First-principles data

[GAM] Ba4Si2SeS7 (#1): computed VBM–CBM gap = 3.05 eV
[DFT (PBEsol)] Ti2Ta5W (C2): longitudinal wave speed cL in a polycrystal = 4.362 km s⁻¹, aggregate shear-wave velocity VS = 2.090 km s⁻¹, Debye temperature derived from elastic moduli = 271.8 K
[SOGGA] Mg2Mn2S3Se (#160) (remark: not the ground state): magnetic moment per atom = 1.25 Bohr magnetons per atom
[DFT (PBEsol)] SrGaAlTe2S2 (#30): ΔEf = -1.01 eV per atom
[WC] Cu2Ge (#189): density of electronic states g(E) within roughly 0.2 eV on either side of the Fermi level = 0.300 states/eV per atom
[DFT (PBEsol)] ilmenite-type calcium stannate (remark: without LO-TO splitting): highest-frequency Γ mode without LO–TO splitting = 600 cm-1
[PET-OMat-S (machine-learned potential)] Cd2SnS2Se (#156): cell volume per atom = 23.2 Å³ per atom
[DFT (r2SCAN)] LaYRu2Ge2Si4 (Amm2): density of electronic states g(E) within roughly 0.2 eV on either side of the Fermi level = 0.357 states/eV per atom
[TM] Ti2IrGe5 (#21): density of electronic states g(E) within roughly 0.2 eV on either side of the Fermi level = 0.495 states/eV per atom
[DFT (LDA)] ReFe2In (#225): Debye temperature derived from elastic moduli = 238.3 K
[r2SCAN+rVV10] B5N2P2As (I-4m2), at 5 GPa: cell volume per atom = 9.4 Å³ per atom
[hybrid DFT (HSE06)] Rb2Li2MgZnSe4 (#21): computed VBM–CBM gap = 3.21 eV
[PET-OMAD-S (machine-learned potential)] NaBeAs (#187): cell volume per atom = 18.9 Å³ per atom [experiment: NaBeAs (P63/mmc): volume 18.85 Å³/atom (diffraction)]
[evGW@r2SCAN] Rb2NaLiTe2 (#115): computed VBM–CBM gap = 4.33 eV
[optB88-vdW] RbLi2PBr6 (R-3): compression modulus = 18 GPa
[PBEsol+DMFT] MgSc2Pd3 (#123), +3.6% uniaxial deformation along [110]: highest long-lived on-site d-electron moment in the paramagnetic (PM) phase = 0.013 Bohr magnetons, max. instantaneous d moment = 0.733 Bohr magnetons, quasiparticle mass enhancement factor m*/mb = 1.005